Computed values

| Compound | Symmetry | Case | Method | Remark | Result | experimental value |
|---|---|---|---|---|---|---|
| CuSi3 | P-6m2, no. 187 | - | rSCAN | doubtful: it includes the strain energy of another functional's geometry | formation energy per atom 0.52 eV/atom | - |
| C2ScZr | R-3m, no. 166 | - | GGA-PBEsol | - | average volume per atom 12.6 Å3/atom | - |
| Al2BaO6Sn | P4/mmm, no. 123 | - | vdW-DF-C09 | - | formation energy per atom -2.58 eV/atom | - |
| GePdRu | P4/nmm, no. 129 | +3% (001) biaxial strain | GGA-PBE | - | density of states within about 0.2 eV of the Fermi energy 1.233 states/eV per atom; spin polarization near the Fermi level -6.28 %; highest spin magnetic moment among all atomic sites 0.269 μ_B; strain energy 7.386 meV per atom; avg. in-plane stress (+ = tension) 2.423 GPa | - |
| In2GaP3 | P3m1 | +3.6% shear strain between [1-100] and [11-20] | PBE+D3(BJ) | - | calculated minimum direct band gap 0.496 eV | - |
| FeMnO6Sr2 | P4/mmm, no. 123 | - | GGA-PBEsol | - | crystallographic density Dx 5.791 g/cc; mean NN distance 2.053 Å; a-axis length 5.381 Å; lattice constant c 3.783 Å; ⟨dNN⟩ (Sr site, 12-fold coordination) 2.685 Å | - |
| AuBr | P42/ncm | -1.5% uniaxial strain along [100] | PBE+D3(BJ) | without LO-TO splitting | highest optical phonon frequency at Γ 239 cm⁻¹ | - |
| ZnSnAl4O8 | C2/m | +0.75% biaxial strain in the (001) plane | GGA-PBEsol | - | a-axis length 10.16 Å; lattice parameter b 6.064 Å; lattice constant c 5.797 Å; crystallographic density Dx 4.668 g/cc; mean NN distance 1.899 Å; shortest Sn–neighbor distance in the first coordination shell 2.281 Å | - |
| SnSSe | P3m1 | -0.8% biaxial strain in the (0001) plane | PBEsol+D3 | - | calculated E_gap 0.24 eV | SnSSe (alloy, P-3m1): band gap 1.59 eV (nanostructure, diffuse reflectance) |
| AlCa2O6Ta | P4/mmm, no. 123 | - | SevenNet-0 (machine-learned potential) | - | formation energy per atom -3.03 eV/atom | - |
| B20 RhSn | - | +1% strain along the [110] axis, no transverse cell relaxation | LDA | doubtful | density of states within about 0.2 eV of the Fermi energy 0.238 states/eV per atom | - |
| NbS2Se2Sn | P2/m, no. 10 | (100) biaxial strain, ε∥ = -2.4%, ε⊥ = 0 | LDA | doubtful | strain energy 11.28 meV per atom | - |
| AlInN5Sc3 | Cm, no. 8 | - | GGA-PBE | - | conduction-band effective mass 0.46 mₑ | - |
| rutile O2Ti | P42/mnm, no. 136 | - | PET-MAD-S 1.6 (machine-learned potential) | - | frequency of the lowest Γ-point optical mode (negative values denote imaginary frequencies) -109.5 cm⁻¹ | - |
| B11 AgTi | - | -1.5% strain applied along the [100] axis | TPSS | - | density of states within about 0.2 eV of the Fermi energy 0.507 states/eV per atom; average Fermi velocity 3.650 10⁵ m/s; strain energy 2.133 meV per atom; uniaxial stress (tension positive) -2.562 GPa | - |
| 14H-SiC | P3m1 | +1.5% biaxial strain in the (10-10) plane, other dimensions held | GGA-PBE | - | conduction-band effective mass 0.47 mₑ | unstrained SiC (6H, P63mc): electron mass 0.69 m_e |
| PdPtNi2 | R-3m | - | EAM (force field) | - | frequency of the lowest Γ-point optical mode (negative values denote imaginary frequencies) 58.99 cm⁻¹ | - |
| LiNa2S3 | Amm2, no. 38 | P = 1.5 GPa | GGA-PBE | - | a-axis length 5.165 Å; lattice parameter b 12.75 Å; lattice constant c 7.334 Å; crystallographic density Dx 2.050 g/cc; mean NN distance 2.453 Å; shortest S–neighbor distance in the first coordination shell 2.106 Å | - |
| CdI2-type Cl2V | - | - | PET-OMat-S+D3(BJ) (machine-learned potential) | not the ground state | elastic tensor component C44 4.86 GPa; ν (Hill average) 0.226 | - |
| TlInSSe | P4/mmm | +1.2% biaxial strain in the (100) plane | PW91 | - | density of states within about 0.2 eV of the Fermi energy 0.543 states/eV per atom; average Fermi velocity 6.762 10⁵ m/s; strain energy 1.733 meV per atom; avg. in-plane stress (+ = tension) 0.796 GPa | - |
| LaP2Ru2 | I4/mmm, no. 139 | - | GGA-PBE | - | a-axis length 4.047 Å; lattice constant c 10.86 Å; crystallographic density Dx 7.523 g/cc; mean NN distance 2.518 Å | a = 4.025, c = 10.662 Å (ThCr2Si2-type tetragonal, powder X-ray diffraction) |
| ZrO2 | P42/nmc | - | r²SCAN | - | calculated E_gap 4.66 eV | band gap 5.8 eV (tetragonal) |
| CCaO3 | P321, no. 150 | - | r²SCAN | - | energy relative to the Pnma phase -4.45 meV per atom | - |
| Bi2S3 | - | two-dimensional crystal, +1.2% in-plane biaxial strain | GGA-PBEsol | - | frequency of the lowest Γ-point optical mode (negative values denote imaginary frequencies) 40.14 cm⁻¹ | - |